First-principles data

| Compound | Symmetry | System | Method | Remark | Result | experimental value |
|---|---|---|---|---|---|---|
| Ge2VBiS5 | P3m1 | P = 6 GPa | LDA+U | - | largest on-site spin moment 2.012 Bohr magnetons | - |
| Zn7Co2MgO10 | P3m1 | - | r²SCAN | - | largest on-site spin moment 2.640 Bohr magnetons | - |
| FeBa2HgO4 | P4/mmm | - | RPBE | - | largest on-site spin moment 2.779 Bohr magnetons | - |
| Mn6Mo6P7 | P-6 | - | GGA-PBE | - | largest on-site spin moment 2.850 Bohr magnetons | - |
| CoLiF4 | P2_1/c | +1% [100] uniaxial strain | GGA-PBE | not the ground state | largest on-site spin moment 3.115 Bohr magnetons; strain energy Es 0.069 meV/atom; uniaxial stress (tension positive) 0.531 GPa | unstrained CoLiF4 (P21/c): ordered moment 3.62 μB (for Co, 2 K, neutron powder diffraction) |
| NiVMoO7 | P-1 | - | PBE+U | - | largest on-site spin moment 1.830 Bohr magnetons | - |
| NiMgF4 | Cmmm | - | r²SCAN | - | largest on-site spin moment 1.776 Bohr magnetons | - |
| Fe2BiTiO6 | R3 | - | PBE+U | - | largest on-site spin moment 4.043 Bohr magnetons | - |
| Ni2Rb3KO4 | Amm2 | biaxially strained by -1.2% in the (001) plane | r²SCAN | - | largest on-site spin moment 1.280 Bohr magnetons | - |
| WFeSr3O7 | I4mm | - | GGA-PBE | - | largest on-site spin moment 3.473 Bohr magnetons | - |
| YV4Ag3O12 | C2/m | - | r²SCAN | - | largest on-site spin moment 0.790 Bohr magnetons | - |
| NiLa5Sb3O16 | P-1 | - | PBE+U | - | largest on-site spin moment 1.790 Bohr magnetons | - |
| CrAg2OF4 | Cmc2_1 | - | PBE+U | - | largest on-site spin moment 2.610 Bohr magnetons | - |
| Hg2MnNiF10 | P21/c | - | PBE+U | - | largest on-site spin moment 3.030 Bohr magnetons | - |
| VFeBa4O8 | Cmmm | - | r²SCAN | - | largest on-site spin moment 4.070 Bohr magnetons | - |
| Co2FeVO6 | P-1 | - | r²SCAN | - | largest on-site spin moment 4.030 Bohr magnetons | - |